Simulation summary

With PET-MAD-S 1.6 (machine-learned potential), we obtain for ordered Hf0.5Zr0.5SiO4 [I-4m2] an average volume per atom of 10.9 Å³ per atom.
With PET-MAD-S 1.6 (machine-learned potential), we obtain for ordered Sc0.6Al0.4N [R-3m] (uniaxial strain ∥ [0001]: -0.5%) an average volume per atom of 10.0 Å³ per atom.
With LAK, we obtain for Ge2O6SnZr [R3m] (ε_biax = +1% in the (10-10) plane) an average volume per atom of 14.5 Å³ per atom.
With LDA, we obtain for ilmenite-type ZnSiO3 [R-3] (at 4.5 GPa) an average volume per atom of 8.6 Å³ per atom. Measurements on ZnSiO3 (C2/c) at ambient pressure find a volume of 11.05 Å³/atom (diffraction).
With PBE, we obtain for FeNiO6Ti2 [R3] an average volume per atom of 10.4 Å³ per atom.
Calculations on STeW [P-6m2] with LDA yield an average volume per atom of 20.4 Å³ per atom.
Calculations on CaCl2-type calcium bromide (uniaxial strain ∥ [010]: -1%) with PET-OMat-S (machine-learned potential) yield an average volume per atom of 34.3 Å³ per atom. As measured, unstrained CaBr2 (Pnnm) has a volume of 32.74 Å³/atom (diffraction).
Calculations on Au [Fm-3m] with LDA yield an average volume per atom of 16.6 Å³ per atom. Measurements on it find a volume of 16.88 Å³/atom (293 K, diffraction).
Calculations on CaO6PbZr2 [P4/mmm] with PBEsol yield an average volume per atom of 14.0 Å³ per atom.
Calculations on ordered ReSSe0.5Te0.5 [P3m1] with PBE+D3(BJ) yield an average volume per atom of 19.3 Å³ per atom.
With SevenNet-0 (machine-learned potential), we obtain for Al2CaSe6Zr [I-42m] an average volume per atom of 22.5 Å³ per atom.
Calculations on wurtzite gallium(III) arsenide (uniaxial strain ∥ [11-20]: -0.75%) with bond-order (force field) yield an average volume per atom of 22.6 Å³ per atom. When unstrained GaAs (F-43m) is measured, the volume is 22.59 Å³/atom (diffraction).
Calculations on Cl6KNaW [F-43m] with PBEsol yield an average volume per atom of 24.5 Å³ per atom.
With PBEsol, we obtain for CuInSn2 [P-6m2] an average volume per atom of 23.1 Å³ per atom.
Calculations on ordered In0.5Ga0.5P [P3m1] with LDA yield an average volume per atom of 22.3 Å³ per atom.
Calculations on ordered Mg0.5Zn0.5O [Cm] with LDA yield an average volume per atom of 11.3 Å³ per atom.
Calculations on Bi2GeSeTe3 [R3m] with rev-vdW-DF2 yield an average volume per atom of 31.2 Å³ per atom.
Calculations on Al2Cd [I4/mmm] with r2SCAN yield an average volume per atom of 18.2 Å³ per atom.
Calculations on ordered In0.5Al0.5P0.5Sb0.5 [R3m] (3 GPa) with MACE-MPA-0 (machine-learned potential) yield an average volume per atom of 26.6 Å³ per atom.
With SevenNet-l3i5 (machine-learned potential), we obtain for KLaO6Ti2 [Amm2] an average volume per atom of 12.3 Å³ per atom.
With SevenNet-0 (machine-learned potential), we obtain for HfSiO4 [Ima2] (+1% uniaxial strain along [100]) an average volume per atom of 25.6 Å³ per atom. Experimentally, unstrained HfSiO4 (I41/amd) has a volume of 10.73 Å³/atom (diffraction).
With WC, we obtain for ordered Ba0.5Ca0.5CuO2 [Amm2] (8 GPa) an average volume per atom of 13.4 Å³ per atom.
Calculations on AuBiS2 [P3m1] with revPBE+D3(BJ) yield an average volume per atom of 25.3 Å³ per atom.
With PBE, we obtain for β-Ta [P42/mnm] (+0.5% biaxial strain in the (001) plane) an average volume per atom of 18.8 Å³ per atom. Experiment gives unstrained Ta (P-421m) a volume of 18.41 Å³/atom (diffraction).